First-principles data

formula; symmetry; case; method; remark; result; experimental value
molybdenum selenide (MoSe₂); -; nanosheet, ΔL/L0 = +2.4% along the in-plane direction orthogonal to a shortest lattice vector, other dimensions clamped; DFT-PBEsol; -; electron affinity 3.97 eV; -
α-Si3N4; P31c; +3% biaxial strain in the (11-20) plane; DFT-PBEsol; -; "lattice constant a 7.914 Å; lattice constant c 5.805 Å; density 3.036 g/cm³; mean distance to the nearest neighbour 1.750 Å; shortest distance from Si to its first shell of neighbours 1.740 Å; longest distance from Si to its first shell of neighbours 1.786 Å"; "unstrained Si3N4 (trigonal, P31c): a = 7.766, c = 5.615 Å; unstrained Si3N4 (α, P31c): density 3.18 g/cm³ (x-ray diffraction)"
BaSrRu2O6; Imm2; -; PW91; -; "density of states within about 0.2 eV of the Fermi level 0.428 states/eV per atom; spin polarisation near the Fermi level -23.20 %; largest spin moment on one atom 1.242 μB"; -
HfMoN2; P-6m2; -; DFT-PBEsol; -; "lattice constant a 3.605 Å; lattice constant c 4.385 Å; density 10.18 g/cm³; mean distance to the nearest neighbour 2.081 Å; shortest distance from Hf to its first shell of neighbours 2.081 Å; longest distance from Hf to its first shell of neighbours 2.192 Å"; -
La2NiSiO6; P4/mmm; -; DFT-PBE; -; volume 11.2 Å³/atom; -
cobalt nickel oxide (CoNiO₂); R3̄m, rhombohedral; +1.5% [0001] uniaxial strain, lateral dimensions fixed; DFT (LDA); -; "density of states within about 0.2 eV of the Fermi level 0.629 states/eV per atom; mean Fermi velocity 1.500 10⁵ m/s; spin polarisation near the Fermi level -88.50 %; largest spin moment on one atom 2.230 μB"; -
titanium niobium tungsten nitride (TiNbWN₃); Imm2, orthorhombic; -; DFT (LDA); doubtful: it includes the strain energy of another functional's geometry; formation energy -1.28 eV/atom; -
Ruddlesden-Popper Sr₂SnO₄; I4/mmm, tetragonal; +2.4% biaxial strain parallel to (100); DFT-PBE; -; electron effective mass 0.33 m_e; -
nickel platinum silicide (Ni₃PtSi₄); Pm, monoclinic; [001] axis strained uniaxially by +2.4%; DFT-PBEsol; -; calculated band gap 0.00 eV; -
tin zinc sulfide (SnZnS₂); R3m, rhombohedral; -1.2% biaxial strain parallel to (0001); DFT (LDA); -; "energy relative to the unstrained cell 2.557 meV/atom; mean in-plane stress, positive in tension -1.462 GPa"; -
Pb₃SeO₆; Cmcm, orthorhombic; using the Pb₃SO₆ cell parameters; rVV10; doubtful; hole mass (harmonic mean over directions) 1.724 m_e; -
ordered Sn₀.₅Ge₀.₅O₂; Cmmm, orthorhombic; -1% biaxial strain parallel to (001); PBEsol+D3(BJ); -; volume 10.8 Å³/atom; -
intermetallic MnFe₃; P4/mmm, tetragonal; +1% biaxial strain parallel to (110); DFT-PBE; -; "lattice constant a 4.017 Å; lattice constant c 2.830 Å; density 8.090 g/cm³; mean distance to the nearest neighbour 2.457 Å; shortest distance from Fe to its first shell of neighbours 2.457 Å; longest distance from Fe to its first shell of neighbours 2.457 Å"; -
intermetallic CoFePt₆; I4/mmm, tetragonal; -; DFT-r2SCAN; -; magnetic moment 0.00 μB/atom; -
AlB₇N₈; P6̄m2, hexagonal; -; optB88-vdW; -; hole mass (harmonic mean over directions) 1.345 m_e; -
GaAlSb2; F-43m; -; DFT-PBEsol; -; volume 29.0 Å³/atom; -
lead ruthenium tantalum oxide (Pb₂RuTaO₆); Pmm2, orthorhombic; -; rev-vdW-DF2; -; magnetic moment 0.09 μB/atom; -
ordered K₀.₅Na₀.₅TaSe₃; P4/mmm, tetragonal; -; DFT-PBEsol; doubtful; density of states within about 0.2 eV of the Fermi level 0.380 states/eV per atom; -
ferrite (Fe); -; -; DFT-PBEsol; -; volume 11.0 Å³/atom; volume 11.73 Å³/atom (diffraction)
sodium silver chromium oxide (Na₂AgCrO₃); P1̄, triclinic; -; PBE+U; -; largest spin moment on one atom 2.950 μB; -
TiCo; R-3m; -; DFT (LDA); -; "density of states within about 0.2 eV of the Fermi level 0.958 states/eV per atom; mean Fermi velocity 3.995 10⁵ m/s; energy relative to the P-6m2 structure -52.20 meV/atom"; -
ordered CdS₀.₅Se₀.₅; R3m, rhombohedral; -; DFT-PBE; doubtful; static dielectric constant 11.7; -
NaCl-type NaI; -; under 0.5 GPa; DFT-r2SCAN; -; "lattice constant a 6.389 Å; density 3.817 g/cm³; mean distance to the nearest neighbour 3.195 Å; shortest distance from I to its first shell of neighbours 3.195 Å; longest distance from I to its first shell of neighbours 3.195 Å; change in volume -2.615 %"; "NaI (Fm-3m) at ambient pressure: density 3.67 g/cm³ (nominal density); NaI (NaCl structure, Fm-3m) at ambient pressure: a = 6.462 Å"
ordered Si₀.₅Sn₀.₅; P6₃mc, hexagonal; -; DFT-PBEsol; -; "transverse speed of sound in a polycrystal 2.883 km/s; elastic Debye temperature 317.9 K"; -
ordered Sb₂S₁.₅Te₁.₅; C2/m, monoclinic; -0.75% biaxial strain parallel to (100); PBE+D3(BJ); -; "energy relative to the unstrained cell 0.804 meV/atom; mean in-plane stress, positive in tension -0.598 GPa"; -
FeB-type HfSi; -; -; PET-MAD-S 1.6 (machine-learned potential); -; formation energy -0.86 eV/atom; formation enthalpy -0.737 eV/atom (298 K)
face-centered cubic Ir; -; -; DFT-PBE; -; bulk modulus 351 GPa; bulk modulus 355 GPa
magnesium palladium oxide (Mg₂Pd₃O₈); P6₃mc, hexagonal; shear strain of +3.38% between the [11̄00] and [0001] directions; r2SCAN+rVV10; -; calculated smallest direct gap 1.156 eV; -
SiC; Pmma; -; DFT-r2SCAN; -; "density 3.128 g/cm³; mean distance to the nearest neighbour 1.836 Å; lattice constant a 3.008 Å; lattice constant b 3.106 Å; lattice constant c 9.111 Å; mean distance from the Si site to its first shell of neighbours 1.873 Å"; SiC (hexagonal, P63mc): density 3.2 g/cm³ (300 K)
lead tin chloride (PbSnCl₄); -; nanosheet, +2% uniaxial strain along the shortest lattice vector; DFT-PBEsol; -; calculated smallest direct gap 2.819 eV; -
Na₃OCl; Pm3̄m, cubic; -; PBEsol+D3(BJ); -; volume 17.1 Å³/atom; volume 18.18 Å³/atom (diffraction)
CoRu; P4/mmm; -; DFT-PBE; -; formation energy 0.17 eV/atom; -